Q: What does PET-MAD-S 1.6+D3(BJ) (machine-learned potential) give for GaAl3B2N6 (space group P1)?
A: The volume is 9 Å³/atom.

Q: What does PBEsol give for Sn2CoPdAg4 (space group Pm)?
A: The volume is 17 Å³/atom.

Task: estimate the MACE-MPA-0 (machine-learned potential) result for Sn2InNi (space group P-6m2).
Answer: volume 23 Å³/atom

Task: estimate the PBEsol result for MAX-phase Nb2CGa.
Answer: volume 14 Å³/atom

Task: estimate the PBE+D3(BJ) result for SbNbP2Cl2 (space group P-6m2).
Answer: volume 20 Å³/atom

Experimentally, Sn5Li13 (P-3m1) at ambient pressure has a volume of 18.20 Å³/atom (diffraction).
Task: estimate the WC result for Sn5Li13 (space group P-3m1) (under 9 GPa pressure).
Answer: volume 15 Å³/atom

Q: What does PBE give for TiZrSi2 (space group Pmmn)?
A: The volume is 17 Å³/atom.

In experiments on unstrained Hf2Cu (I4/mmm), the volume is 18.64 Å³/atom (diffraction).
Q: What does PBEsol give for MoSi2-type Hf2Cu (space group I4/mmm) (-1.6% biaxial strain in the (001) plane)?
A: The volume is 18 Å³/atom.

Q: What does PET-OMat-S (machine-learned potential) give for InPd5P (space group P4/mmm)?
A: The volume is 16 Å³/atom.

When CuInO2 (R-3m) is measured, the volume is 13.60 Å³/atom (diffraction).
Q: What does PBEsol give for delafossite CuInO2 (space group R-3m)?
A: The volume is 14 Å³/atom.

Task: estimate the PET-OMAD-S (machine-learned potential) result for MnV3 (space group Cmmm) ([001] axis strained uniaxially by -1.2%).
Answer: volume 12 Å³/atom

Q: What does PBEsol give for Sn2TiZrBa4O12 (space group I4/mmm) ((100) plane strained biaxially by +2%)?
A: The volume is 14 Å³/atom.